Computed values

Ti4TaAl5 (P2/m), (110) face, 5.2-Å-thick slab by optB88-vdW (remark: doubtful: it includes the strain energy of another functional's geometry) => surface formation energy 2.12 J m⁻²
BaO3 (Aea2), (010) face, 10.7-Å-thick slab by hybrid DFT (HSE06) => valence band maximum below the vacuum level 5.25 eV
A15 Nb3In, substitutional hafnium on the indium site, 1 in every 8 substituted by hybrid DFT (HSE06) => mean density of states in a window of roughly ±0.4 eV centred on E_F 0.914 states/eV per atom
Cd3Zn2Te5 (Cm), Ga substituting for Cd (site 3 of 3), 1 in 9 by DFT (LDA) (remark: doubtful) => M_tot per cell 0.319 Bohr magnetons, maximum local spin moment 0.059 Bohr magnetons
InCrO3 (R-3) by DFT (r2SCAN) => directional harmonic mean hole mass ⟨1/m_h*⟩⁻¹ 2.248 mₑ, maximum local spin moment 2.597 Bohr magnetons; vs lab value: InCrO3 (Pnma): ordered moment = 2.5 μB (for Cr, 1.5 K, neutron powder diffraction)
Nb5Bi (Cmmm), (100) face, 9.2-Å-thick slab by rMS-RPBEl => work function φ 4.20 eV
Hg3S2Se (Cc) by Stillinger-Weber (force field) => G_VRH 22.23 GPa, VRH Young's modulus 59.61 GPa, VRH Poisson's ratio 0.341, longitudinal wave speed c_L in a polycrystal 3.411 km s⁻¹, aggregate shear-wave velocity V_S 1.677 km s⁻¹, θ_D from elastic constants 189.1 K
B3As2Sb (I-4m2), substitutional sulfur on the arsenic site, 1 in every 10 substituted by DFT (r2SCAN) (remark: doubtful) => energy of substitution 1.74 eV
AuSnBi (P3m1), substitutional antimony on the tin site, 1 in every 9 substituted by hybrid DFT (HSE06) => mean density of states in a window of roughly ±0.4 eV centred on E_F 0.429 states/eV per atom
Sb2SeTe2 (P-1) by DFT (LDA) (remark: doubtful: it includes the strain energy of another functional's geometry) => heat of formation -0.14 eV per atom
LaAg2Sn2 (I4/mmm), neutral Sn-on-Ag antisite, 25-atom cell by hybrid DFT (HSE06) => mean density of states in a window of roughly ±0.4 eV centred on E_F 0.296 states/eV per atom
PdCoO2 delafossite, substitutional gold on the cobalt site, 1 in every 7 substituted by DFT (r2SCAN) => lattice parameter a 2.880 Å, length of lattice vector c 17.91 Å, mean dopant–neighbour distance over the 6 closest atoms 2.082 Å, change in average atomic volume 4.825 %
MgLaCu2, (10-10) film, about 8 Å thick, with Co for the outermost Cu by DFT (PBEsol) => mean distance to the closest neighbouring atom 2.472 Å, vertical distance between the top and bottom atoms 6.535 Å, distance from a substituted site to the nearest host atom in the film 2.445 Å
Hf2N2Se (Immm), substitutional phosphorus on the selenium site, 1 in every 5 substituted by DFT (PBEsol) => M_tot per cell 1 Bohr magnetons, maximum local spin moment 0.432 Bohr magnetons
rock-salt cadmium(II) sulfide (Fm-3m), substitutional tungsten on the cadmium site, 1 in every 16 substituted by DFT (r2SCAN) => lattice parameter a 5.449 Å, mean dopant–neighbour distance over the 6 closest atoms 2.529 Å, change in average atomic volume -0.224 %
Ir2Co3Ag (P3m1), (11-20) surface, 6.6 Å film by DFT (PBEsol) => work function φ 4.66 eV
LaYNi7 (R3m) by r2SCAN+rVV10 => mean density of states in a window of roughly ±0.4 eV centred on E_F 0.836 states/eV per atom, degree of spin polarisation around E_F -35.11 %, maximum local spin moment 0.476 Bohr magnetons
Ag2BC11F10 (Cm), pair arrangement: intermediate by r2SCAN+D4 => M_tot per cell 0.000 Bohr magnetons, maximum local spin moment 0.204 Bohr magnetons
Ta3As (P1) by r2SCAN+rVV10 => mean density of states in a window of roughly ±0.4 eV centred on E_F 0.541 states/eV per atom
ScTiIr (Pnma), (001) surface, 7.7 Å film by r2SCAN+SOC => work function φ 3.24 eV
SrPd2ZnGa (I-4m2) by WC => mean density of states in a window of roughly ±0.4 eV centred on E_F 0.441 states/eV per atom
Li2Mg3CdSc2Te8 (C2) by DFT (PBEsol) => heat of formation -0.83 eV per atom
Cs2SnBr4I2 (I4/mmm), (100) surface, 7.9 Å film by HISS => theoretical band-gap energy 2.74 eV; vs lab value: Cs2SnBr4I2 (alloy, Fm-3m): optical gap = 1.63 eV (film, UV-vis-NIR absorption edge)
SrRhCoAs2 (I-4m2) by TM => mean density of states in a window of roughly ±0.2 eV centred on E_F 0.710 states/eV per atom